Calculated properties

According to r2SCAN, NaInSn2 (space group P2_12_12_1, no. 19) has a volume per atom of 30.0 A^3/atom. According to PBE, orthorhombic Ca3AsN has a volume per atom of 21.7 A^3/atom. Measurements on it find a volume of 21.45 Å³/atom (diffraction). At the r2SCAN level, LaMgCo2Ni2 (space group Imm2, no. 44) shows a volume per atom of 15.2 A^3/atom. According to r2SCAN, Ho2Pd3Sb2 (space group P-4m2, no. 115) has a volume per atom of 21.0 A^3/atom. At the r²SCAN+rVV10 level, AgI (space group Cmcm, no. 63) shows a volume per atom of 27.5 A^3/atom. Experiment gives AgI (P6mm) a volume of 34.45 Å³/atom (diffraction). At the r²SCAN+U level, CoO (space group P63mc) shows a volume per atom of 11.9 A^3/atom. As measured, CoO (Fm-3m) has a volume of 9.68 Å³/atom (diffraction). At the optB86b-vdW level, AgCNO (space group Cmcm, no. 63) shows a volume per atom of 15.2 A^3/atom. According to r²SCAN+D4, BF3 (space group P2_12_12_1, no. 19) has a volume per atom of 12.6 A^3/atom. In the lab, BF3 (P-1) shows a volume of 14.54 Å³/atom (diffraction).